First-principles data

Within PBE, θ-TaN (space group P-6m2) (remark: without LO-TO splitting) is found to have a highest-frequency Γ mode without LO–TO splitting of 531 cm^-1. A two-dimensional crystal of ScGe2SbSe5 (-1.5% biaxial strain in its plane) was studied in HSE06 (remark: doubtful), where its electron affinity (EA) equals 3.82 eV. Within PBE+D3(BJ), the tin copper oxide SnCuO2 (space group P4mm, #99) is found to have an elastic tensor component C13 of 27.24 GPa, an elastic tensor component C33 of 14.32 GPa, an elastic tensor component C44 of 3.91 GPa and an isotropic Poisson ratio (VRH) of 0.318. the lutetium gallium aluminum oxide LuGa2AlO6 (space group Cm, #8) was studied in SevenNet-l3i5 (machine-learned potential) (remark: without LO-TO splitting), where its highest-frequency Γ mode without LO–TO splitting equals 768 cm^-1. Within r2SCAN, Sb6C5O5 (space group Cm, #8) is found to have an electron effective mass m* of 0.39 m₀. MnFeCoNi5 (space group Pmm2) (+0.5% biaxial strain in the (001) plane) was studied in PBEsol, where its D(E) averaged from about 0.2 eV below to about 0.2 eV above E_F equals 0.834 states/eV per atom, its spin polarisation in the vicinity of the Fermi level equals -14.09 %, its largest single-site spin moment (m_max) equals 3.105 μB, its elastic strain energy equals 0.393 meV per atom and its mean in-plane stress (negative in compression) equals 1.248 GPa. Experiment gives InAs (F-43m) a Poisson's ratio of 0.3, a Knoop hardness of 4.22 GPa, a longitudinal speed of sound of 4.2 km/s, a transverse speed of sound of 2.35 km/s and a Debye temperature of 249 K (bulk value). wurtzite indium monoarsenide was studied in AM05 (remark: doubtful), where its elastic tensor component C44 equals 21.28 GPa, its isotropic Poisson ratio (VRH) equals 0.299, its calculated Vickers hardness (empirical relation) equals 3.781 GPa, its polycrystalline longitudinal sound velocity equals 4.000 km s⁻¹, its aggregate shear-wave velocity V_S equals 2.142 km s⁻¹ and its Debye characteristic temperature from elastic data equals 232.2 K. ZnSb4 (space group P21/c) was studied in PBE (remark: doubtful), where its D(E) averaged from about 0.2 eV below to about 0.2 eV above E_F equals 0.126 states/eV per atom.